Calculated properties

[PBEsol] RuNiAg₂ intermetallic (#123): near-Fermi-level density of states (DOS, window half-width ≈ 0.2 eV) = 1.503 states/eV per atom, Fermi-surface average of vF = 2.517 10⁵ m/s, largest local spin magnetic moment μ_spin = 0.000 Bohr magnetons
[MACE-MPA-0 (machine-learned potential)] tetragonal BaO₂, (110) biaxial strain, ε = +2%: cell volume per atom = 18 Å³ per atom [observed: unstrained BaO2 (I4/mmm): volume 16.33 Å³/atom (diffraction)]
[MACE-MPA-0 (machine-learned potential)] CaPb₂Zr₃O₉ (calcium lead zirconium oxide) (#38), -1% uniaxial deformation along [010]: strain-induced change in total energy = 0.802 meV atom⁻¹, stress along the uniaxial loading direction (positive for tension) = -1.699 GPa
[PET-MAD-S 1.6 (machine-learned potential)] Hf₃MoC₄ (hafnium molybdenum carbide) (#166), (0001) biaxial strain, ε = +2.25%: strain-induced change in total energy = 18.96 meV atom⁻¹, mean in-plane normal stress in the tension-positive convention = 11.01 GPa
[SCC-DFTB (tight binding)] Ag (#166): cell volume per atom = 19 Å³ per atom [observed: Ag (Fm-3m): volume 16.87 Å³/atom (diffraction)]
[PBE0] P-Cu₂WS₄, under biaxial strain of +3% in the (001) plane, other dimensions fixed: calculated VBM–CBM gap = 2.9 eV [observed: unstrained Cu2WS4 (I-42m): band gap 2.1 eV (powder, diffuse reflectance)]
[PBE+D3(BJ)] Mg₂SbTe₂ (#194): min. optical phonon freq. at Γ (imag. as negative) = -39.52 cm^-1
[PBE] Mn₄Hf₄Ge₇ (manganese hafnium germanide) (#139): largest local spin magnetic moment μ_spin = 1.790 Bohr magnetons
[HSE06@PBE] AgZn₃SbO₆ (#167): calculated Eg (direct) = 1.871 eV
[PBEsol] HfMoO5 (I4mm), at 5 GPa: cell volume per atom = 18 Å³ per atom
[PET-OMat-S (machine-learned potential)] Ni₃Zn₃GaAs (nickel zinc gallium arsenide) (#38): min. optical phonon freq. at Γ (imag. as negative) = 32.08 cm^-1
[PET-OMAD-S+D3(BJ) (machine-learned potential)] LiInBr₂I₂ (#10), (100) biaxial strain, ε = +1%: strain-induced change in total energy = 0.876 meV atom⁻¹, mean in-plane normal stress in the tension-positive convention = 0.492 GPa